DFT results

orthorhombic LiTiNO in Pmmn / SevenNet-l3i5+D3(BJ) (machine-learned potential) / bulk modulus: 150 GPa
cubic ordered Mg0.75Zn0.25Se in P-43m / DFT (PBEsol) / atomic volume: 25.2 Å^3/atom
tetragonal Zr-Pd-Ag compound Zr4PdAg3 in P4/mmm / MACE-MPA-0 (machine-learned potential) / lowest zone-center optical phonon frequency (negative if imaginary): 46.47 cm⁻¹
Mg4SSe3 in Pm-3m, +1.6% uniaxial strain along [110] / BLYP / atomic volume: 21.5 Å^3/atom
monoclinic sulphur trioxide in P21/c, +3% isotropic strain within the (010) plane / rVV10 (remark: without LO-TO splitting) / top zone-centre optical mode: 1426 cm⁻¹
monoclinic Ba-Co-Ir-Cu compound BaCoIrCu in Cm / DFT (LDA) / DOS near E_F (about ±0.4 eV): 0.804 states/eV per atom / spin polarization near E_F: -26.81 % / maximum local spin moment: 1.048 Bohr magnetons
cubic calcium hexafluorozirconate / GW (G₀W₀@r²SCAN) / calculated direct gap E_g,dir: 11.16 eV
cubic Zr-Au-Cu compound ZrAuCu4 in F-43m, +1.6% isotropic strain within the (111) plane / DFT (r2SCAN) / atomic volume: 14.1 Å^3/atom
rhombohedral yttrium scandium gallium nitride YSc3GaN5 in R3m / r²SCAN-L / calculated direct gap E_g,dir: 1.467 eV
trigonal europium manganese phosphide EuMn2P2 in P-3m1, lattice fixed to that of EuMn2As2 / DFT (PBEsol) / avg. NN distance r_NN: 2.423 angstrom / avg. NN distance at the P site (4 neighbors): 2.334 angstrom
tetragonal Ni-Cu-Al compound Ni2CuAl in P4/mmm / PET-OMat-S (machine-learned potential) / formation energy: -0.40 eV/atom [experimental value: Ni2CuAl (alloy, Pm-3m): formation enthalpy -155.6 kJ/mol (high-temperature direct reaction calorimetry)]
orthorhombic Mn-Co-Sn compound Mn2CoSn3 in Cmmm / WC (remark: doubtful: the result may owe much to the strain of another method's geometry) / DOS near E_F (about ±0.2 eV): 0.935 states/eV per atom / spin polarization near E_F: -23.43 % / maximum local spin moment: 2.511 Bohr magnetons
In3GaB2As6 in P3m1 / DFT (r2SCAN) / atomic volume: 22.5 Å^3/atom
monoclinic Cd3HgSTe3 in Pm, under 3 GPa pressure / r²SCANh / calculated direct gap E_g,dir: 1.150 eV
orthorhombic ordered Sn0.25Si0.75 in Pmn21 / DFT (r2SCAN) / atomic volume: 23.4 Å^3/atom
triclinic Hf-Sc-Au-Zn compound HfScAu8Zn2 in P-1, under 1.5 GPa pressure / hybrid DFT (HSE06) / calculated E_gap: 0.00 eV